Simulation summary

## PbF3 (space group Fm-3m)
PBEsol results
V/N: 23 Å³ per atom

## AlPd2Mg (space group Fm-3m)
r²SCAN results
formation energy from the elements: -0.8 eV atom⁻¹

## Au2GeSSe2 (space group Cmc21)
HSE06 results
remark: doubtful: it relaxed to a cell whose proportions differ from the given one's by over 8%
formation energy from the elements: -0.2 eV atom⁻¹

## Mg2SeTe (space group P3m1)
vdW-DF3-opt2 results
V/N: 30 Å³ per atom

## AlPrO3 (space group R-3c)
HSE12s results
net magnetization: 0.4 μB/atom

## rock-salt MgTe, +4.5% equibiaxial strain in (111), other strain components zero
M06-SX results
theoretical electronic band gap: 1.0 eV
experiment: unstrained MgTe (phase not stated): band gap = 3.49 eV

## ordered Sc0.5Ga0.5N (space group P3m1), -4.5% axial strain along [1-100] at fixed cross-section
DD-r²SCANH results
theoretical min. direct gap: 3.900 eV

## Hg2AgBSe4 (space group I-4), (001) biaxial strain, ε = +0.8%
PBEsol results
lowest zone-centre optic mode frequency (negative when imaginary): 16.50 cm-1

## Zn3Mg2S4Te (space group R3m)
AM05 results
remark: doubtful: it includes the strain energy of another functional's geometry
formation energy from the elements: -0.8 eV atom⁻¹

## RuAl (space group P4/mmm)
PBEsol results
density of states N(E) averaged over approximately E_F ± 0.4 eV: 0.754 states/eV per atom
shear modulus (VRH average): 115.8 GPa
Young's modulus (Voigt–Reuss–Hill average): 295.8 GPa
highest zone-center phonon frequency of the computed cell: 363.0 cm-1
polycrystalline Poisson's ratio ν (Hill average): 0.277
aggregate compressional wave velocity V_P: 6.821 km s⁻¹
experiment: RuAl (Pm-3m): shear modulus = 106 GPa (polycrystal, experimental column of Table 8), Young's modulus = 271 GPa (polycrystal, experimental column of Table 8), Poisson's ratio = 0.28 (polycrystal, experimental column of Table 8)

## Y2TeH4 (space group R-3m)
optB86b-vdW+SOC results
remark: doubtful
harmonic average of the effective mass of holes over crystal directions: 0.133 m_e

## ZrMoSi4C6 (space group Pmm2)
r²SCAN results
unit-cell parameter a: 3.159 Å
cell parameter along the b axis: 3.183 Å
lattice parameter c: 13.95 Å
volumetric mass density: 4.401 g/cm^3
⟨d_NN⟩: 1.931 Å

## RbK5Te2F2 (space group I4/mmm)
AM05 results
theoretical electronic band gap: 2.4 eV

## Ga2Zn2YSr (space group P-3m1)
SevenNet-l3i5 (machine-learned potential) results
formation energy from the elements: -0.5 eV atom⁻¹

## AuY (space group P63/mmc)
HSE06 results
remark: doubtful
average Fermi velocity: 5.707 10⁵ m/s

## CdPbSTe (space group Cm)
r²SCAN results
remark: doubtful
one-third of the trace of the high-frequency dielectric tensor: 14.35
n_avg (long-wavelength limit, mean over directions): 3.788